First-principles data

Crystal; Symmetry; Case; Theory; Remark; Result; observed
zirconium diboride; -; slab model of the (11-20) surface, ~8 Å thick; rev-vdW-DF2; -; work function 4.2 eV; -
Pt2Mo-type VNi2; Immm, #71; (001) face, 18.8 Å thick; WC; -; density of states within about 0.2 eV of the Fermi level 1.040 states/eV per atom; -
Hf2SSe2Te; P3m1, #156; I replacing Se (I_{Se}) (site 2 of 2), 25% I doping; PBE+D3(BJ); -; density of states within about 0.4 eV of the Fermi level 0.274 states/eV per atom; -
MoSi3C4; P3m1, #156; (11-20) face, 6.2 Å thick; GGA-PBE; -; "mean distance to the nearest neighbour 1.841 Å; distance between the film's outermost nuclei 4.988 Å; shortest distance between two atoms 1.768 Å"; -
Ti2Co2NiSi4; P3m1, #156; (11-20) face, 5.6 Å thick; GGA-PBEsol; -; "mean distance to the nearest neighbour 2.296 Å; distance between the film's outermost nuclei 4.399 Å; shortest distance between two atoms 2.216 Å"; -
TaNbP2; Pmm2; (010) surface, 5.0 Å film; GGA-PBEsol; -; surface energy 3.1 J/m2; -
HZO; Cmmm, #65; (010) face, 10.4 Å thick; DFT-LDA; -; ionization energy 7.3 eV; -
Y2GaSc9N12; C2/m, #12; -; GGA-PBE; doubtful: the gap is so narrow that the bands may be inverted; hole mass (harmonic mean over directions) 0.352 m_e; -
MgZn5O6; P3m1, #156; Al replacing Zn (Al_{Zn}) (site 2 of 5), site fraction 1/15; GGA-PBEsol; -; "lattice constant a 3.239 Å; lattice constant c 15.58 Å; mean distance from the doped site to its 4 nearest neighbours 1.804 Å; change in volume per atom -0.006 %"; -
ScBi2SbTe6; -; sheet; r²SCAN+rVV10; doubtful; ionization energy 5.2 eV; -
NiTe2; -; (10-10) film, about 10 Å thick, with Cl for the outermost Te; GGA-PBEsol; -; density of states within about 0.2 eV of the Fermi level 0.535 states/eV per atom; -
Ti2HfCN2; I4/mmm, #139; (110) face, 6.6 Å thick; r2SCAN meta-GGA; -; density of states within about 0.2 eV of the Fermi level 0.273 states/eV per atom; -
YIrAl; Imma, #74; -; SevenNet-l3i5 (machine-learned potential); -; "shear modulus (Hill average) 40.36 GPa; Young's modulus (Hill average) 109.7 GPa"; -
W3MoS2Se6; P3m1, #156; neutral Se monovacancy (V_{Se}) (site 6 of 6), 36-atom supercell, referenced to the pure elements; DFT-LDA; doubtful: it includes the strain energy of another functional's geometry; formation energy 3.0 eV; -
antiperovskite Ca3PbO; Pm-3m, #221; -; GGA-PBE; -; volume 23 Å³/atom; volume 22.77 Å³/atom (diffraction)
AuMg; -; slab model of the (110) surface, about 9 Å thick, with copper in place of the outermost gold; GGA-PBEsol; -; "mean distance to the nearest neighbour 2.696 Å; height between the outermost atoms 7.089 Å; distance from a replaced site to the nearest atom of the rest of the film 2.663 Å"; -